DFT results

At the MACE-MPA-0 (machine-learned potential) level, titanium nitride (at the lattice parameters of ScN) (remark: without LO-TO splitting) shows an ω_max(Γ) of 260 cm^-1. According to SevenNet-l3i5 (machine-learned potential), YLaAl2O6 in P21/c (remark: without LO-TO splitting) has an ω_max(Γ) of 837 cm^-1. At the MACE-MPA-0 (machine-learned potential) level, ScInO3 in Cc (remark: without LO-TO splitting) shows an ω_max(Γ) of 635 cm^-1. At the DFT (LDA) level, B2NP in P3m1 (-1% uniaxial strain along [1-100]) (remark: without LO-TO splitting) shows an ω_max(Γ) of 997 cm^-1. At the PBE+D4 level, B1 aluminum nitride (ε_biax = +1.6% in the (111) plane) (remark: without LO-TO splitting) shows an ω_max(Γ) of 446 cm^-1. In the lab, AlN (F-43m) shows a highest zone-centre phonon of 646 cm⁻¹ (film, infrared spectroscopic ellipsometry). According to PBE+D3(BJ), Ga4TeSe2S in P3m1 (-3.6% biaxial strain in the (0001) plane) (remark: without LO-TO splitting) has an ω_max(Γ) of 333 cm^-1. According to MACE-MPA-0 (machine-learned potential), C3Ge2Si3Sn2 in P3m1 (remark: without LO-TO splitting) has an ω_max(Γ) of 663 cm^-1. According to DFT-PBE, O8Si2SnTi in Immm (remark: without LO-TO splitting) has an ω_max(Γ) of 812 cm^-1.